Computed values

CeZr₂Sb in Cmcm | r²SCAN+rVV10 (remark: the magnetic order is undecided) | net magnetic moment μ 0.0 Bohr magnetons per atom
CaPb2O5 in C2/c, (100) surface | r²SCAN+rVV10 | E_vac − E_VBM 6.4 eV
PrPd₂Au₃ in Imm2 | r2SCAN | volume per atom 19 Å3/atom
cubic antiperovskite Li₃OI | r2SCAN | crystallographic density D_x 3.85 g/cm^3 | decomposition energy ΔE_d (compound minus competing phases) 120 meV per atom | cohesive energy per atom 3.39 eV/atom
B₂SeS(001) surface in P2/m | band alignment in G0W0 (on r²SCAN's bands) | ionization energy (G0W0) 6.10 eV | E_vac − E_CBM (G0W0, most stable face) 2.98 eV
HgV₂O₆(201) surface in C2/m | band alignment in G0W0 (on r²SCAN's bands) | ionization energy (G0W0) 8.31 eV | E_vac − E_CBM (G0W0, most stable face) 4.92 eV
K₂CeO₃ in C2/m | r2SCAN | volume per atom 18 Å3/atom
Cu₂ZnO₂ in I4/mmm | r2SCAN | crystallographic density D_x 4.21 g/cm^3 | decomposition energy ΔE_d (compound minus competing phases) 153 meV per atom | cohesive energy per atom 3.78 eV/atom
Tl-doped SnS (10^19.7 cm⁻³) grown at 700 °C with an anion share of 0.9 | VASP (PBEsol with hybrid band edges) (remark: in holes, at the solubility limit) | log10 of the doping limit in cm⁻³ 20.65
Nd₂O₂(CN₂) in P6₃/mmc | r2SCAN | mean surface energy of the equilibrium morphology 0.88 J m-2 | Wulff area ratio A_{hkl}/A_total for the dominant form 59 % | flatness of the Wulff construction 1 | elongation ratio of the Wulff shape 1.44 | equilibrium morphology sphericity 0.89 | formation energy of a 5 nm nanoparticle -2.168 eV/atom
MgPt₂Si(10-12) surface in P6₃/mmc | r2SCAN | specific surface energy 1.4 J m-2
PrSmThAl₄ in Imm2 | r2SCAN | crystallographic density D_x 5.75 g/cm^3 | decomposition energy ΔE_d (compound minus competing phases) 47 meV per atom | DOS at E_F 0.50 per eV per atom
Ti₂NiPt₅ in Pmm2 | r2SCAN | volume per atom 15 Å3/atom
HfZrO2 in P-6, (0001) surface | r2SCAN | specific surface energy 2.2 J m-2
RuB(11-20) surface in P-6m2 | r2SCAN | work function 4.3 eV
ScOF in Fddd | r2SCAN | volume per atom 12 Å3/atom [expt.: ScOF (P21/c): volume = 11.46 Å³/atom (diffraction)]
BaMgZnCl₆ in Pc | r²SCAN+rVV10 | volume per atom 26 Å3/atom
MoB2P4 in P63mc | r2SCAN | calculated VBM–CBM gap 0.9 eV
GaAs, doped with 10^18.3 cm⁻³ Zn, grown at 550 °C with anion share 0.6 and 10^−1 bar of hydrogen, annealed at 475 °C | VASP (PBEsol with hybrid band edges) (remark: in holes, at the solubility limit) | log10 of the doping limit in cm⁻³ 19.48
ThSnF₆ in P2₁/m | r²SCAN+rVV10 | volume per atom 14 Å3/atom
CuGeI3 in P21/m | r²SCAN+rVV10 | crystallographic density D_x 5.41 g/cm^3 | cohesive energy per atom 2.75 eV/atom
La₃Pb(111) surface in Pm-3m | PBE | work function 3.1 eV
Tl₂ZrB₆O₁₂(0001) surface in R-3 | r²SCAN+rVV10 | E_vac − E_VBM 6.0 eV
EuCo2Al9 in P6/mmm | r2SCAN | max. atomic moment 6.92 μ_B | spontaneous magnetization 0.40 T | magnitude of the spin polarisation P at the Fermi energy 23 % | magnetic energy difference ΔE = E_other − E_FM (lowest-energy other order) 0.0 meV per magnetic atom
Y2RhSi3 in P6/mmm | r2SCAN | formation enthalpy -1.0 eV/atom
aragonite-type BaCO₃ | r2SCAN | volume per atom 15 Å3/atom [expt.: volume = 15.19 Å³/atom (diffraction)]
AcAlN₂ in P2₁/c | r²SCAN+rVV10 | formation enthalpy -1.5 eV/atom
Li₂Ac₃Rh₇(0001) surface in P6₃/mmc | r2SCAN | specific surface energy 1.1 J m-2
vacancy-ordered double perovskite Cs₂SnBr₆ | rev-vdW-DF2 | crystallographic density D_x 4.53 g/cm^3 | decomposition energy ΔE_d (compound minus competing phases) -81 meV per atom
ZnTe:Cu (N_Cu = 10^16.9 cm⁻³, T_growth = 520 °C, anion share = 1) | VASP (PBEsol) (remark: in holes, at the solubility limit) | log10 of the doping limit in cm⁻³ 20.06
BaRh₃B₂ in P6/mmm | PBE | volume per atom 14 Å3/atom
MgPtIn(11-21) surface in P-62m | RPBE (remark: on the PtIn side of (11−21), nearest to Pt) | activation barrier E_a for dissociating gaseous H₂ on the surface, calculated with the RPBE functional 0.26 eV | RPBE energy of the H₂ dissociation transition state relative to the gas-phase molecule and clean surface 0.26 eV | final-state energy E_FS for H₂ dissociation (adjacent fragments, RPBE) 0.04 eV